First-principles data

Cu₂CdSiSeS₃ (Pmn2₁) by HSE06 → calculated energy gap 2.08 eV
MgMn5O8 (I-4m2) by r²SCAN+U → K0 143 GPa
Sr₅Nb₄O₁₅ (P-3c1) by HSE06 → calculated energy gap 4.47 eV [observed: optical gap = 4.04 eV (at an unstated temperature, from the onset of diffuse reflectance, on a powder)]
lanthanum oxytelluride (La₂O₂Te) (I4/mmm) by HSE06 → calculated min. direct gap 3.06 eV, calculated band gap with SOC 2.58 eV
Ag2InGaSe4 (I-4) by G0W0 from r²SCAN (with r²SCAN's spin-orbit coupling added) → calculated direct QP gap minus fundamental QP gap (G_0W_0, SOC included) 0.00 eV
potassium silver carbonate (KAgCO₃) (Ibca) by r²SCAN+rVV10 → calculated density 4.12 g cm⁻³, ΔE vs. competing phases -39 meV atom⁻¹, cohesive energy Ec 4.83 eV/atom [observed: KAgCO3 (phase not stated): density = 3.769 g/cm³]
Sc3Se2S2 (C2/m) by r2SCAN → K0 67 GPa
PmAgGa3 (I-4m2) by r²SCAN+rVV10 → volume per atom 19.3 Å³ per atom
rutile tin dioxide (P4₂/mnm), point defect Cr_Sn by the study of a defect in HSE06 (in r²SCAN's lattice) → EC − ED (HSE06) 2.38 eV, HSE06 acceptor ionisation energy of the defect, measured from the top of the valence band 1.66 eV, min(ET − EV, EC − ET) for the deepest defect level in HSE06 1.18 eV
Bi₂Ge₂O₇ (C2/m) by HSE06 → HSE06 Fermi surface complexity factor for electrons 1, minimum eigenvalue of the electron effective mass tensor at the HSE06 level 0.44 m0, largest principal electron effective mass (HSE06) 0.93 m0, HSE06 minimum direct CB1–CB2 splitting near the CBM 1.55 eV, assured Fermi surface complexity factor for electrons from HSE06 1, assured electron density-of-states effective mass (HSE06) 0.58 m0
Zr₄TaAl₃(411) surface (I4/mcm) by r2SCAN (remark: on (411), next to Al, Ta and Zr) → r2SCAN final-state (FS) energy of H₂ split into neighbouring adsorbates -2.05 eV
MgNi₃Rh₃P₄(10-11) surface (P-6m2), sites: 1 by RPA, on RPBE's structures → RPA adsorption energy of C 2.61 eV